DFT results

Stillinger-Weber (force field) gives HgZnSe2 (space group P3m1, No. 156) a volume of 25 Å3/atom.
optB88-vdW gives a neutral germanium monovacancy (next to 4 Si) in SnGeSi (space group P3m1, No. 156) (24-atom simulation cell) an electronic density of states near the Fermi level (within about 0.4 eV) of 0.210 states/eV per atom.
DFT (r2SCAN) predicts that the (110) facet of ZnO (zinc oxide) (space group P4_2/mnm, No. 136) (17.6 Å thick film) has a surface energy σ of 1.1 J/m².
DFT-LDA gives the (001) surface of ZrGeO4 (space group I41/a) (5.3 Å film) a conduction band minimum below the vacuum level of 4.2 eV.
DFT (PBE) gives a neutral Fe-on-Lu antisite in LuFeGaO4 (space group R3m) (28-atom cell) a mean radial displacement of the defect's first coordination shell (positive outward) of -0.006 Å and a max. displacement of host atoms of 0.183 Å.
PET-OMat-S+D3(BJ) (machine-learned potential) predicts that Y2AlN3 (space group R3) has a volume of 15 Å3/atom.
MACE-MPA-0 (machine-learned potential) gives Pt3Se4Te2 (space group C2/m, No. 12) a shear modulus (VRH average) of 17.42 GPa and an isotropic Young's modulus in the Voigt–Reuss–Hill (VRH) scheme of 46.56 GPa.
DFT (PBEsol) predicts that the (111) facet of CaF2-type cobalt disilicide (12.3 Å thick film) has a surface energy σ of 1.7 J/m².
DFT (r2SCAN) gives CsKSn4Cl10 (space group I422, No. 97) (remark: doubtful: the cell and its end members may not have kept one structure) an excess enthalpy over a mechanical mixture of I4/mcm KSn2Cl5 and I4/mcm CsSn2Cl5 of 2.117 meV/atom.
HSE06@PBE predicts that a two-dimensional structure of 2H-tin disulfide (space group P-3m1, No. 164) (N = 5 layers) has a conduction band minimum below the vacuum level of 5.0 eV. In experiments on SnS2 (P-3m1), the electron affinity is 4.16 eV (single crystal, 300 K, slight surface contamination, possible band bending, XPS and IPES).
r2SCAN+rVV10 predicts that a neutral germanium monovacancy in GeSiC2 (space group P-6m2, No. 187) (36-atom simulation cell) has a M_tot per cell of 4 Bohr magnetons and a largest on-site spin moment of 0.606 Bohr magnetons.
DFT-LDA gives the (001) facet of HfZrO4 (HZO) (space group P2_1/c, No. 14) (8.0 Å thick film) a surface energy σ of 1.7 J/m².
HSE06@PBE predicts that GeSe2 (space group Fdd2) has a computed band gap Eg of 2.4 eV. When GeSe2 (amorphous) is measured, the optical gap is 2.24 eV (298 K, approximate).
PBE+D3 predicts that the (110) facet of H4NBr (space group P-43m, No. 215) (14.0 Å thick film) has an ionization potential (IP) of 5.5 eV.
DFT (PBE) gives Ti2PtNiSi2 (space group Pmc2_1, No. 26) a volume of 14 Å3/atom.
DFT (PBE) gives the (010) facet of TaVO5 (space group P2_1/m, No. 11) (7.5 Å thick film) an ionization potential (IP) of 6.7 eV.
DFT (PBE) predicts that the (010) facet of Ca2ZnSn (space group Amm2, No. 38) (4.4 Å thick film) (remark: doubtful) has an electronic density of states near the Fermi level (within about 0.2 eV) of 0.231 states/eV per atom.
EAM (force field) predicts that NiCu5 (space group P2/m) has a volume of 12 Å3/atom.
DFT (r2SCAN) gives selenium-site arsenic in a sheet of FeSe (iron selenide) (As doping level: 25%) (remark: doubtful) an electronic density of states near the Fermi level (within about 0.4 eV) of 0.881 states/eV per atom, a M_tot per cell of 7.168 Bohr magnetons and a largest on-site spin moment of 1.939 Bohr magnetons.
PET-OMAD-S (machine-learned potential) gives the (10-10) facet of delafossite copper indium oxide (space group R-3m, No. 166) (4.8 Å thick film) a surface energy σ of 1.4 J/m².
BLYP predicts that the (10-10) surface of ZrAlN2 (space group P-3m1) (5.2 Å film) (remark: doubtful: it includes the strain energy of another functional's geometry) has a surface energy σ of 1.2 J/m².
DFT (PBEsol) gives the (10-10) surface of AgCl (space group P63mc) (14.5 Å film) a computed minimum direct energy gap of 1.411 eV. In the lab, bulk AgCl (Fm-3m) shows a smallest direct gap of 5.1 eV (roughly, at an unstated temperature, from the absorption edge).
DFT (PBEsol) predicts that the (001) facet of diamond cubic silicon (space group Fd-3m, No. 227) (10.9 Å layer with hydrogen surface passivation) has an E_surf with the bulk solid and H2 molecules as reference states of 0.489 J/m².
GFN1-xTB (tight binding) gives germanium-site antimony in GeSi6C (space group Pm, No. 6) (1 out of 4) an electronic density of states near the Fermi level (within about 0.4 eV) of 0.160 states/eV per atom.